## h-BN (P63/mmc)
r²SCAN+rVV10 results
first-order pressure coefficient of the electronic gap: -36.1 meV/GPa
computed bandgap volume deformation potential αV: 1.27 eV
computed rate of change of the minimum vertical gap with the natural logarithm of volume: 2.99 eV
bulk modulus: 35.2 GPa
measured: pressure slope of the gap = -36 meV/GPa (for the indirect gap, from the optical absorption edge), bulk modulus = 36.5 GPa (hexagonal (graphite-like), 300 K)

## CaAlAtO6 (P-31c)
r²SCAN results
energy above the hull (EAH): 63 meV atom⁻¹
volumetric mass density: 5.34 g/cc
formation energy E_f calculated with spin–orbit coupling (SOC): -1.702 eV per atom

## TiMnFe4 (F-43m)
r²SCAN results
spontaneous magnetization: 1.71 T
spin polarization of the density of states at the Fermi level: 69 %

## BaCa2Ge2 (P21/m, #11)
r²SCAN results
average net Bader charge per Ba atom: 1.18 e
average net Bader charge per Ca atom: 1.30 e
average net Bader charge per Ge atom: -1.89 e

## Mg2MnPd4Sb (R-3m, #166)
r²SCAN results
unscreened plasma frequency: 4.30 eV
RMS Fermi velocity: 6.38 ×10⁵ m/s
λ × ρ0: 17.8 ×10⁻¹⁶ Ω m²
smallest principal plasma frequency: 2.89 eV
maximum plasma frequency: 4.85 eV
electrical resistivity times electron mean free path (ρ·λ) for transport along the best axis: 14.3 ×10⁻¹⁶ Ω m²

## TiRhPtZn (F-43m, #216)
r²SCAN results
minimum Rh–Zn interatomic distance: 2.65 Å
minimum Ti–Pt interatomic distance: 2.65 Å
minimum Ti–Rh interatomic distance: 2.65 Å

## ScZr2Co9 (R-3m)
r²SCAN results
unsigned quadrupole coupling constant (QCC) of Zr: 10.7 MHz
highest nuclear quadrupole resonance frequency of zirconium: 3.22 MHz

## Co2FeAl (Fm-3m, #225)
r²SCAN + SOC results
Co orbital moment for magnetization along the a axis: 0.033 Bohr magnetons
Fe orbital moment for magnetization along the a axis: 0.037 Bohr magnetons